First-principles data

Q: What does r²SCAN+rVV10 give for Cd2GeTe2Se (R3m)?
A: The average volume per atom is 30.0 Å3/atom.

Q: What does r²SCAN+U give for HfMo2O5 (Cmcm)?
A: The average volume per atom is 13.6 Å3/atom.

Q: What does HSE give for Be2PtS3 (P-4m2)?
A: The average volume per atom is 15.8 Å3/atom.

Q: What does r²SCAN give for Hf2CrC3 (P63/mmc)?
A: The average volume per atom is 11.1 Å3/atom.

Q: What does r²SCAN give for lithium iron arsenide (LiFeAs) (P4/nmm)?
A: The average volume per atom is 15.7 Å3/atom.
In the lab, it shows a volume of 14.94 Å³/atom (100 K, diffraction).

Task: estimate the r²SCAN+rVV10 result for CsKSb (Pnma).
Answer: average volume per atom 42.1 Å3/atom

Q: What does rev-vdW-DF2 give for InTaS2 (P63/mmc)?
A: The average volume per atom is 20.1 Å3/atom.

Task: estimate the r²SCAN+rVV10 result for Na2Pb3Cl8 (C2/m).
Answer: average volume per atom 29.3 Å3/atom

Task: estimate the r²SCAN result for AlP (Ima2).
Answer: average volume per atom 23.2 Å3/atom

Q: What does r²SCAN+rVV10 give for InAlSe3 (Cm)?
A: The average volume per atom is 26.8 Å3/atom.

Task: estimate the HSE result for LuVRu2 (Fm-3m).
Answer: average volume per atom 15.6 Å3/atom

Q: What does r²SCAN give for Ni3Ga2Ge (P6/mmm)?
A: The average volume per atom is 13.9 Å3/atom.

Q: What does r²SCAN give for Na2BaAgCd2P3 (C2221)?
A: The average volume per atom is 24.7 Å3/atom.

Q: What does HSE give for Mg6Ge2C3 (C2/m)?
A: The average volume per atom is 18.5 Å3/atom.

Q: What does r²SCAN give for silicon dioxide (SiO2) (R-3c)?
A: The average volume per atom is 11.7 Å3/atom.
Experiment gives SiO2 (P3121) a volume of 12.62 Å³/atom (diffraction).

Task: estimate the r²SCAN result for NdBO3 (Pnma).
Answer: average volume per atom 11.7 Å3/atom
Measurements on it find a volume of 11.73 Å³/atom (diffraction).

Q: What does r²SCAN give for chromium monophosphide (CrP) (P-6m2)?
A: The average volume per atom is 12.1 Å3/atom.
In the lab, CrP (Pnma) shows a volume of 12.47 Å³/atom (diffraction).

Q: What does r²SCAN give for AgBi3O6 (P21/c)?
A: The average volume per atom is 14.8 Å3/atom.

Task: estimate the r²SCAN+rVV10 result for Sm2O2Te (I4/mmm).
Answer: average volume per atom 20.2 Å3/atom
Experimentally, it has a volume of 20.23 Å³/atom (diffraction).

Q: What does r²SCAN+rVV10 give for Bi2SbTe (R-3m)?
A: The average volume per atom is 32.3 Å3/atom.

Q: What does HSE give for TlIn(PO4)F (Pna21)?
A: The average volume per atom is 15.8 Å3/atom.

Q: What does BEEF-vdW give for AlTiTaO6 (P42nm)?
A: The average volume per atom is 10.6 Å3/atom.

Task: estimate the r²SCAN+rVV10 result for CuGa2AsS2 (I-4m2).
Answer: average volume per atom 19.7 Å3/atom

Q: What does r²SCAN give for Sr2BiScO6 (P21/c)?
A: The average volume per atom is 13.8 Å3/atom.

Q: What does GGA-PBEsol give for MgNb2Be2Ge2 (Immm)?
A: The average volume per atom is 14.8 Å3/atom.

Q: What does r²SCAN give for Hf2TiNbN4 (R-3m)?
A: The average volume per atom is 10.9 Å3/atom.

Q: What does r²SCAN give for Na3Li8Er3O10 (C2/c)?
A: The average volume per atom is 10.5 Å3/atom.

Q: What does r²SCAN give for PdAgAu (I41/amd)?
A: The average volume per atom is 16.5 Å3/atom.

Task: estimate the HSE result for Be2BPN4 (Pmn21).
Answer: average volume per atom 7.2 Å3/atom

Task: estimate the r²SCAN result for K2ZnSnSe4 (I-42m).
Answer: average volume per atom 27.6 Å3/atom

Task: estimate the r²SCAN result for VW3 (Fm-3m).
Answer: average volume per atom 15.2 Å3/atom

Task: estimate the r²SCAN result for Pd3Cu12Si4 (I-43d).
Answer: average volume per atom 12.3 Å3/atom